First-principles data

Compound	Space group	System	Theory	Remark	Cell volume per atom [Å³ per atom]	observed
Pt4Ge3Si3	#187	+3% uniaxial strain along [11-20]	PET-OMAD-S (machine-learned potential)	-	17	-
MnFeNi6	#123	-0.5% biaxial strain in the (001) plane	MEAM (force field)	-	11	-
Ti3Co3Ge2Si	#174	+2% biaxial strain in the (0001) plane	GGA-PBEsol	-	13	-
TiWAl	#42	-1.6% uniaxial strain along [010]	GGA-PBEsol	-	16	-
InAlGa2As2Sb2	Pm	-	MACE-MPA-0 (machine-learned potential)	-	28	-
VSi3C4	#156	-	r²SCAN	-	11	-
Ca2TiTaO6	#123	-	MACE-MPA-0 (machine-learned potential)	-	12	-
Sr3CdFe2O6	C2/m	+1.6% biaxial strain in the (100) plane	PW91	-	15	-
FePt2Cu	#47	-	EAM (force field)	-	13	-
Sn2S3Se	#156	+2% biaxial strain in the (0001) plane	SevenNet-0+D3(BJ) (machine-learned potential)	-	23	-
hexagonal close-packed Cs	-	-	MS2	-	121	Cs (Im-3m): volume 110.45 Å³/atom (5 K, diffraction)
3R-AgAlO2	-	-	GGA-PBE	-	11	AgAlO2 (P63/mmc): volume 11.09 Å³/atom (diffraction)
NbSSe	P-6m2	P-6m2 order with 5% unlike pairs	GFN1-xTB (tight binding)	-	17	-
CdI2-type PtSe2	-	-	optB88-vdW	doubtful: it relaxed to a cell whose proportions differ from the given one's by over 8%	22	volume 20.18 Å³/atom (diffraction)
GeSiO4	P63mc	at 10 GPa	rigid-ion Morse (force field)	-	18	-
SiSn	I-4m2	-	r²SCAN	-	22	-